1. wurtzite indium antimonide: PBEsol+D3(BJ) average volume per atom 33.8 Å^3/atom; vs lab value: InSb (F-43m): volume 34.12 Å³/atom (diffraction)
2. hexagonal PbGe (space group #186), (11-20) in-plane biaxial strain of +1.5%, no out-of-plane cell relaxation: rVV10 electronic DOS in a window of about ±0.2 eV centered on the Fermi energy 0.261 states/eV per atom, average Fermi velocity 4.844 10⁵ m/s, E_strained − E_unstrained 3.870 meV per atom, average in-plane normal stress (+ tensile, − compressive) 1.160 GPa
3. Pb2ZrSnO6 (space group Amm2): r²SCAN average volume per atom 14.3 Å^3/atom
4. tetragonal Ti10FeSb5 (space group #97): PBE largest single-site spin moment (m_max) 1.510 Bohr magnetons
5. tetragonal HfZrGe2O8 (space group #82), (001) in-plane biaxial strain of +3%, no out-of-plane cell relaxation: PBE (remark: doubtful) mh* (harmonic average over directions) 3.760 m_e, E_strained − E_unstrained 29.87 meV per atom
6. TiTaCSi (space group R3m), at 3 GPa: PBE electronic DOS in a window of about ±0.2 eV centered on the Fermi energy 0.575 states/eV per atom, average Fermi velocity 4.434 10⁵ m/s
7. WTiTe4, free-standing 2D crystal: PBE vacuum work function 5.00 eV
8. rhombohedral zinc silicon nitride (ZnSiN2) (space group #160), ε_biax = +0.8% in the (0001) plane: PBE+D3(BJ) a-axis lattice constant 3.084 Å, c-axis lattice parameter 15.50 Å, ρ 4.740 g/cm^3, avg. NN distance rNN 1.785 Å, shortest N–neighbor distance in the first coordination shell 1.653 Å, maximum distance from N to its first-shell neighbors 2.103 Å